InGaN2 (P3m1) was studied in GFN1-xTB (tight binding), where its volume equals 15.0 Å^3/atom.
CoPtNi2Si4 (Pm) (biaxial ε∥ = +1%, (001) plane) was studied in r²SCAN, where its volume equals 12.7 Å^3/atom.
Sn2HfTiO6 (I4mm) (external pressure of 8 GPa) was studied in RPBE, where its volume equals 13.2 Å^3/atom.
Within MACE-MPA-0 (machine-learned potential), Li6FeCl8 (Fm-3m) is found to have a volume of 18.5 Å^3/atom.
AuGaNI (R3m) was studied in r2SCAN+rVV10, where its volume equals 21.1 Å^3/atom.
BaAgAs (P6_3/mmc) (biaxial ε∥ = +3%, (10-10) plane) was studied in r²SCAN, where its volume equals 29.0 Å^3/atom. Measurements on unstrained BaAgAs (P63/mmc) find a volume of 27.32 Å³/atom (diffraction).
GaAl3Se4 (I-42m) was studied in MACE-MPA-0 (machine-learned potential), where its volume equals 23.8 Å^3/atom.
Re3B (Cmcm) was studied in r²SCAN, where its volume equals 12.3 Å^3/atom. In the lab, it shows a volume of 12.21 Å³/atom (diffraction).
fcc gold (external pressure of 7.5 GPa) was studied in RPBE, where its volume equals 17.8 Å^3/atom. When Au (Fm-3m) at ambient pressure is measured, the volume is 16.96 Å³/atom (diffraction).
Within rigid-ion Morse (force field), SrAl2TiO6 (R32) is found to have a volume of 10.6 Å^3/atom.
Within PBE, IGZO (R3m) (biaxial ε∥ = +2.4%, (0001) plane) is found to have a volume of 12.6 Å^3/atom.
NaNiS2 (C2/c) was studied in PBEsol, where its volume equals 17.9 Å^3/atom.
Within r²SCAN, zinc-blende SiGe is found to have a volume of 21.3 Å^3/atom.
Within PBEsol, Ge3Si (R3m) (-3% biaxial strain in the (10-10) plane) is found to have a volume of 21.5 Å^3/atom.
Nb4CN3 (Pmm2) was studied in PBEsol, where its volume equals 10.8 Å^3/atom.
TiSnS4 (I-4m2) was studied in PBE, where its volume equals 24.5 Å^3/atom.
Gd3Co2Sn7 (P-1) was studied in PBE+U, where its volume equals 23.6 Å^3/atom.
Within r2SCAN+rVV10, titanium arsenide (Fm-3m) is found to have a volume of 17.2 Å^3/atom.
Within r²SCAN, Hf3GeO8 (Cmmm) is found to have a volume of 10.3 Å^3/atom.
bcc ruthenium was studied in PBEsol, where its volume equals 13.6 Å^3/atom. In experiments on Ru (P63/mmc), the volume is 13.55 Å³/atom (diffraction).
delta′-Ti2N (I41/amd) (-0.8% biaxial strain in the (001) plane) was studied in PBEsol, where its volume equals 12.2 Å^3/atom. Measurements on unstrained Ti2N (I41/amd) find a volume of 12.58 Å³/atom (diffraction).
Within PBEsol, Ca2Ti2MnO8 (C2/m) (biaxial ε∥ = +1%, (001) plane) is found to have a volume of 11.9 Å^3/atom.
PbSn4S5 (I4/mmm) was studied in PBEsol, where its volume equals 24.0 Å^3/atom.
Within PET-MAD-S 1.6 (machine-learned potential), CdHgTe2 (P-4m2) (under uniaxial strain of +1% in the [100] direction) is found to have a volume of 35.4 Å^3/atom.